tetragonal InTlSe₂ (I4/mcm, no. 140) was studied in r²SCAN, where its elastic constant C33 equals 81.05 GPa, its elastic constant C44 equals 11.74 GPa, its Poisson's ratio (Hill average) equals 0.286, its longitudinal speed of sound in a polycrystal equals 2.617 km/s, its transverse speed of sound in a polycrystal equals 1.433 km/s and its elastic Debye temperature equals 155.1 K. In experiments on InTlSe2 (I4/mcm), the C33 is 83.54 GPa (single crystal, ultrasonic pulse-echo overlap) and the C44 is 11.88 GPa (single crystal, ultrasonic pulse-echo overlap).
trigonal Pb₃SSe₂ (P3̄m1, no. 164) was studied in PBE, where its elastic constant C33 equals 74.11 GPa, its elastic constant C44 equals 42.18 GPa, its Poisson's ratio (Hill average) equals 0.250, its longitudinal speed of sound in a polycrystal equals 3.386 km/s, its transverse speed of sound in a polycrystal equals 1.956 km/s and its elastic Debye temperature equals 209.7 K.
hexagonal Ba₂CsAsCl₂ (P6̄m2, no. 187) was studied in PBE, where its elastic constant C33 equals 40.12 GPa and its elastic constant C44 equals 7.49 GPa.
Within PBE, hexagonal TaGeC₂ (P6₃mc, no. 186) is found to have an elastic constant C33 of 308.0 GPa and an elastic constant C44 of 50.93 GPa.
Within r2SCAN+rVV10, α-GeTe (R3m) is found to have an elastic constant C33 of 40.73 GPa, an elastic constant C44 of 34.34 GPa, a Poisson's ratio (Hill average) of 0.193, a longitudinal speed of sound in a polycrystal of 3.503 km/s, a transverse speed of sound in a polycrystal of 2.161 km/s and an elastic Debye temperature of 236.2 K. Experimentally, it has a Poisson's ratio of 0.27 (resonant ultrasound spectroscopy at room temperature), a longitudinal speed of sound of 3.3 km/s (polycrystal, resonant ultrasound spectroscopy), a transverse speed of sound of 1.8 km/s (polycrystal, resonant ultrasound spectroscopy) and a Debye temperature of 215.3 K (rhombohedral, ceramic, 300 K, from elastic constants, derived from ultrasonic sound velocities).
ZnO was studied in r²SCAN, where its elastic constant C33 equals 238.8 GPa and its elastic constant C44 equals 34.10 GPa. As measured, it has a C33 of 216 GPa (wurtzite) and a C44 of 42.47 GPa (single crystal, 300 K).
Within PBEsol, tetragonal PdBaO₂ (P4/mmm, no. 123) is found to have an elastic constant C33 of 142.3 GPa, an elastic constant C44 of 48.98 GPa, a Poisson's ratio (Hill average) of 0.277, a longitudinal speed of sound in a polycrystal of 5.157 km/s, a transverse speed of sound in a polycrystal of 2.863 km/s and an elastic Debye temperature of 379.1 K.
Within LDA, tetragonal BiOBr is found to have an elastic constant C33 of 40.24 GPa, an elastic constant C44 of 24.88 GPa and a Poisson's ratio (Hill average) of 0.256.